DFT results

1. La3Ni2Sn7 (Cmmm): SevenNet-l3i5 (machine-learned potential) mean atomic volume 25 Å^3/atom
2. NbVBr6 (Fm-3m, no. 225): DFT-PBEsol mean atomic volume 33 Å^3/atom
3. LiSr2AuO4 (P4/mmm, no. 123), +2% biaxial strain in the (001) plane: SevenNet-0 (machine-learned potential) mean atomic volume 15 Å^3/atom
4. Ba4Ag8SnBiAs6 (I-42m): PET-OMat-S (machine-learned potential) mean atomic volume 25 Å^3/atom
5. Zn3SeTe2 (C222, no. 21), -0.75% biaxial strain in the (001) plane: DFT-PBEsol mean atomic volume 23 Å^3/atom
6. CoI3 (C2/m, no. 12): r²SCAN+rVV10 mean atomic volume 31 Å^3/atom
7. Sc2GeO4 (Fd-3m), at 16 GPa: DFT-HSE06 mean atomic volume 12 Å^3/atom
8. AgIn4I5 (R-3m, no. 166): PBEsol0 mean atomic volume 37 Å^3/atom
9. MgLa3O (Pm-3m, no. 221): vdW-DF2 mean atomic volume 29 Å^3/atom
10. AgCd2AlSe4 (Cm, no. 8): DFT-r2SCAN mean atomic volume 27 Å^3/atom
11. CrMn2Ni (Fm-3m, no. 225): DFT-PBEsol (remark: doubtful) mean atomic volume 11 Å^3/atom
12. Rb3TaTe4 (I-43m, no. 217), +2.4% biaxial strain in the (001) plane: SevenNet-0 (machine-learned potential) mean atomic volume 44 Å^3/atom
13. ordered Mg0.5Hg0.5Te (Fdd2, no. 43): DFT (LDA) mean atomic volume 33 Å^3/atom
14. Ni2RhAl5 (Imm2, no. 44): BEEF-vdW mean atomic volume 14 Å^3/atom
15. P (P2/m, no. 10): vdW-DF mean atomic volume 23 Å^3/atom; vs measured: P (Cmce): volume = 19.03 Å³/atom (293 K, diffraction)
16. ordered ScZr0.5Ti0.5Co2 (P4/mmm, no. 123), +3.6% biaxial strain in the (100) plane: DFT-r2SCAN (remark: doubtful) mean atomic volume 16 Å^3/atom
17. Ti5CrN6 (C2/m, no. 12): DFT-PBEsol (remark: not the ground state) mean atomic volume 9 Å^3/atom
18. Ag (Im-3m, no. 229): DFT-r2SCAN mean atomic volume 17 Å^3/atom; vs measured: Ag (Fm-3m): volume = 16.87 Å³/atom (diffraction)
19. Hf2ZrSnO8 (I-42m, no. 121): DFT-PBEsol mean atomic volume 11 Å^3/atom
20. TaWO5 (C2/c, no. 15): MACE-MPA-0 (machine-learned potential) mean atomic volume 13 Å^3/atom
21. C10H8Br2Cl2N2Pd (P-1, no. 2): rVV10 mean atomic volume 14 Å^3/atom; vs measured: volume = 14.00 Å³/atom (150 K, diffraction)
22. Hf3PtS4Te4 (P2/m, no. 10), +2% biaxial strain in the (100) plane: rev-vdW-DF2 mean atomic volume 26 Å^3/atom
23. GaInO3 (P2/m, no. 10): MACE-MPA-0 (machine-learned potential) mean atomic volume 18 Å^3/atom; vs measured: GaInO3 (P63/mmc): volume = 11.42 Å³/atom (diffraction)
24. Pt2B (Pnnm, no. 58), at 4 GPa: DFT-r2SCAN mean atomic volume 13 Å^3/atom
25. InBi2Se4 (R-3m, no. 166): r²SCAN+rVV10 mean atomic volume 28 Å^3/atom
26. ZrScGa4 (P6/mmm, no. 191): DFT-PBEsol mean atomic volume 17 Å^3/atom
27. TiSn3S6Se2 (C2), at 1.5 GPa: DFT (LDA) mean atomic volume 22 Å^3/atom
28. Zr8MnNi (C2/m): DFT-r2SCAN mean atomic volume 20 Å^3/atom
29. In2BiSbO8 (Immm): DFT-r2SCAN mean atomic volume 13 Å^3/atom
30. LaYSbAs (R3m, no. 160): PET-OMAD-S (machine-learned potential) mean atomic volume 29 Å^3/atom
31. Cs2HfF4Br2 (C2/m): PET-MAD-S 1.6 (machine-learned potential) (remark: doubtful: it relaxed to a cell whose proportions differ from the given one's by over 8%) mean atomic volume 27 Å^3/atom
32. CrF5 (C2/m): rev-vdW-DF2 mean atomic volume 13 Å^3/atom